{"formula": "delafossite AgInO2", "sg": "R-3m", "case": "Ta_{Ag} defect, substituted fraction x = 1/7", "xc": "DD-r²SCANH", "remark": "doubtful: differences from other cells or methods may come from unequal k-meshes, smearings or other settings", "largest local spin magnetic moment μ_spin [μ_B]": 0.747}
{"formula": "NaCuF3", "sg": "Pnma", "xc": "PBEsol", "remark": "doubtful: it relaxed to a cell whose proportions differ from the given one's by over 8%", "largest local spin magnetic moment μ_spin [μ_B]": 0.740}
{"formula": "Sc2IrCrO8", "sg": "Cmmm", "case": "neutral V_{Sc} defect, 24-site supercell", "xc": "r²SCAN", "largest local spin magnetic moment μ_spin [μ_B]": 1.300}
{"formula": "Na2PbMnCl6", "sg": "R3", "xc": "PBEsol+U", "largest local spin magnetic moment μ_spin [μ_B]": 4.609}
{"formula": "InCrO3", "sg": "Pnma", "case": "(001) surface, 5.2 Å film", "xc": "PBEsol", "remark": "not the ground state", "largest local spin magnetic moment μ_spin [μ_B]": 2.291}
{"formula": "GdScO3(0 0 1) surface", "sg": "P21/m", "case": "12.0 Å thick layer", "xc": "HSE12s", "largest local spin magnetic moment μ_spin [μ_B]": 6.958}
{"formula": "YbMnSb2", "sg": "P4/nmm", "xc": "r²SCAN", "largest local spin magnetic moment μ_spin [μ_B]": 4.044, "observed": "YbMnSb2 (orthorhombic Pnma): ordered moment 3.17 μB (single crystal, for Mn, single-crystal neutron diffraction)"}
{"formula": "AgCo2NiF8", "sg": "Cmmm", "case": "(010) surface, 10.2 Å film", "xc": "PBEsol", "remark": "not the ground state", "largest local spin magnetic moment μ_spin [μ_B]": 2.833}
{"formula": "NaLiCuF6(11-20) surface", "sg": "P312", "case": "10.1 Å thick layer", "xc": "HSE03", "largest local spin magnetic moment μ_spin [μ_B]": 1.241}
{"formula": "Na2CrF4(0 1 0) surface", "sg": "P21/c", "case": "4.7 Å thick layer", "xc": "r²SCAN+rVV10", "largest local spin magnetic moment μ_spin [μ_B]": 3.185}
{"formula": "Mn2Te3(10-11) surface", "sg": "P63/mcm", "case": "4.0 Å thick layer", "xc": "HSE06", "largest local spin magnetic moment μ_spin [μ_B]": 4.153}
{"formula": "Cs2MnF5", "sg": "P4/mmm", "xc": "r²SCAN+rVV10", "remark": "not the ground state", "largest local spin magnetic moment μ_spin [μ_B]": 3.434}
{"formula": "TaNb2MoCo8", "sg": "Cm", "xc": "HSE06", "remark": "doubtful: the cells may be in different spin or electronic states, so their differences needn't come from the stated change", "largest local spin magnetic moment μ_spin [μ_B]": 2.160}
{"formula": "CsH2N", "sg": "P1", "case": "neutral V_{Cs} defect, 52-site supercell", "xc": "r²SCAN", "remark": "doubtful: the result may have an error that comes from the set-up or the analysis", "largest local spin magnetic moment μ_spin [μ_B]": 0.057}
{"formula": "CrBO4", "sg": "I-4", "xc": "N12", "largest local spin magnetic moment μ_spin [μ_B]": 0.912}
{"formula": "TiVCoAl", "case": "(110)-cut slab, thickness t ≈ 8 Å", "xc": "PBEsol", "largest local spin magnetic moment μ_spin [μ_B]": 2.032}